Simulation summary

Al$_4$BPAs$_4$ in Imm2
functional: PBEsol
mean atomic volume: 20.4 Å³/atom

kotulskite (PdTe) in P63/mmc
functional: MACE-MPA-0 (machine-learned potential)
mean atomic volume: 22.4 Å³/atom
experiment: volume 21.17 Å³/atom (diffraction)

Sn$_4$Pd$_2$CaSrSi$_2$ in C2
functional: r²SCAN-L
D(E) averaged from about 0.2 eV below to about 0.2 eV above E$_F$: 0.358 states/eV per atom

LuNaTe$_2$ in R-3m
functional: PET-OMAD-S+D3(BJ) (machine-learned potential)
remark: without LO-TO splitting
ω$_{max}$(Γ): 172 cm^-1

SrRaSTe in R3m, in the unit cell of BaSrSTe
functional: PBEsol
m$_h$* (harmonic average over directions): 0.434 m₀
Hill-averaged shear modulus G$_H$: 23.66 GPa
isotropic Young's modulus in the Voigt–Reuss–Hill (VRH) scheme: 60.77 GPa
elastic modulus C$_{11}$: 74.45 GPa
elastic modulus C$_{12}$: 27.17 GPa

CoFeMn$_2$P$_4$ in I-4
functional: BEEF-vdW
net spin moment: 0.28 Bohr magnetons per atom

MoCs$_2$Br$_5$I in I4mm
functional: r²SCAN
largest atomic spin magnetic moment: 1.732 Bohr magnetons
D(E) averaged from about 0.2 eV below to about 0.2 eV above E$_F$: 0.324 states/eV per atom
spin polarization near the Fermi level: 99.99 %

MnB$_4$ in Immm, +0.5% (001) biaxial strain
functional: PBEsol
D(E) averaged from about 0.2 eV below to about 0.2 eV above E$_F$: 0.157 states/eV per atom
spin polarization near the Fermi level: -13.34 %
largest atomic spin magnetic moment: 0.557 Bohr magnetons
ΔE vs. the undeformed cell: 0.476 meV per atom
average in-plane stress (tensile positive): 3.317 GPa

TiNbCo2Cu in Ama2
functional: r²SCAN+rVV10
theoretical VBM–CBM gap: 0.00 eV

RbIBr$_2$ in R-3m, in the unit cell of KIBr$_2$
functional: PBEsol+D3
effective mass of electrons: 0.68 m₀

SnHgCuAgTe$_4$ in I-4
functional: BEEF-vdW
E$_{form}$: -0.13 eV/atom

PbAl$_2$BaO$_6$ in R-3
functional: B1WC
theoretical direct gap E$_g$,dir: 4.490 eV

RuLi$_2$O$_3$ in Immm
functional: PBEsol
remark: doubtful
E$_{form}$: -1.61 eV/atom

Cd$_4$Se$_2$STe in P1, 60% unlike-species pairs, P1 ordering
functional: r²SCAN
total energy with respect to the Cm-ordered phase: -3.858 meV per atom

Cs6BiSbTe6 in R3m
functional: TASK
optical absorption threshold at 10 per micron: 2.817 eV
R(589 nm): 14.99 %
index of refraction at 589 nm: 2.264
imaginary part of the refractive index at 589 nm: 0.004
index of refraction at 193 nm: 2.104
imaginary part of the refractive index at 193 nm: 1.133

In$_5$Au$_3$Ag$_3$Pd in P3m1
functional: HSE06
D(E) averaged from about 0.4 eV below to about 0.4 eV above E$_F$: 0.323 states/eV per atom

PrMo2Si2C in P4/mmm, -2.25% biaxial strain in the (001) plane
functional: WC
D(E) averaged from about 0.2 eV below to about 0.2 eV above E$_F$: 0.547 states/eV per atom

ZrNi4Sb in F-43m, +1.2% biaxial strain in the (001) plane
functional: HSE06
D(E) averaged from about 0.2 eV below to about 0.2 eV above E$_F$: 0.124 states/eV per atom
spin polarization near the Fermi level: -6.70 %
largest atomic spin magnetic moment: 0.470 Bohr magnetons

CuCo$_8$ in I4/mmm
functional: PET-OMat-S (machine-learned potential)
E$_{form}$: 0.05 eV/atom

Nb$_2$TiWO$_8$ in Cm
functional: PBEsol+DMFT
maximum long-time d-shell magnetic moment in the paramagnetic phase: 0.124 Bohr magnetons
maximum equal-time d-shell moment: 1.431 Bohr magnetons
quasiparticle mass enhancement 1/Z: 1.075

Ca₂CoCuO₄ in Immm, Immm configuration, 100% heteroatomic pairs
functional: r²SCAN
D(E) averaged from about 0.4 eV below to about 0.4 eV above E$_F$: 0.281 states/eV per atom
spin polarization near the Fermi level: -94.22 %
largest atomic spin magnetic moment: 2.363 Bohr magnetons

Ti$_4$O$_5$ in I4/m, -2% (100) biaxial strain
functional: PBEsol
mean atomic volume: 9.6 Å³/atom

URhIn in P-62m
functional: N12
net spin moment: 0.68 Bohr magnetons per atom

Bi$_3$AuO$_6$ in P2/m
functional: PBEsol
mean atomic volume: 15.3 Å³/atom